With r²SCAN, we obtain for Zn3In2Se6 (R3, #146) (ε_[11-20] = +2.25%, uniaxial) a mean electron mass of 0.14 electron masses.
With GGA-PBEsol, we obtain for LiSmPd2P2 (P-3m1, #164) (ε_[1-100] = +2.4%, uniaxial) a lattice constant a of 4.161 Å, a lattice constant c of 6.567 Å, a density of 7.429 g/cm³, a mean distance to the nearest neighbour of 2.532 Å, a shortest distance from Pd to its first shell of neighbours of 2.409 Å and a longest distance from Pd to its first shell of neighbours of 2.608 Å.
With HSE, we obtain for TaCo7 (Fm-3m, #225) a largest spin moment on one atom of 1.887 μB.
With MACE-MPA-0 (machine-learned potential), we obtain for ScZr8 (P6/mmm, #191) an elastic constant C44 of 34.71 GPa, a Poisson's ratio (Hill average) of 0.300, a longitudinal speed of sound in a polycrystal of 4.861 km/s, a transverse speed of sound in a polycrystal of 2.596 km/s and an elastic Debye temperature of 302.9 K.
With HSE, we obtain for Ge3S2Te4 (P3m1, #156) (ε_biax = -1% in the (0001) plane) a density of states within about 0.2 eV of the Fermi level of 0.517 states/eV per atom.
With r2SCAN+SOC, we obtain for merenskyite (palladium ditelluride) (ε_biax = +1.5% in the (10-10) plane) a density of states within about 0.2 eV of the Fermi level of 0.474 states/eV per atom, a mean Fermi velocity of 5.775 10⁵ m/s, an energy relative to the unstrained cell of 2.608 meV/atom and a mean in-plane stress, positive in tension of 1.131 GPa.
Calculations on NiAgPt5 (R3m, #160) with GGA-PBEsol yield a density of states within about 0.2 eV of the Fermi level of 1.477 states/eV per atom, a spin polarisation near the Fermi level of -21.11 % and a largest spin moment on one atom of 0.681 μB.
With PBEsol+D3(BJ), we obtain for phosphorus(III) oxide (Cmc21, #36) a volume of 14.1 Å³ per atom. In the lab, P2O3 (P21/m) shows a volume of 16.60 Å³/atom (diffraction).
Calculations on NbPd2 (Immm) (+2.4% biaxial strain in the (001) plane) with rMS-RPBEl yield a calculated band gap of 0.00 eV.
With GGA-PBEsol, we obtain for HfNb6C2N5 (Imm2, #44) a volume of 10.8 Å³ per atom.
Calculations on Cr3Sn (Pm-3n) with r²SCAN yield an energy of formation of 0.50 eV per atom.
Calculations on lanthanum yttriate (P-6m2, #187) with r²SCAN yield a mean electron mass of 0.55 electron masses.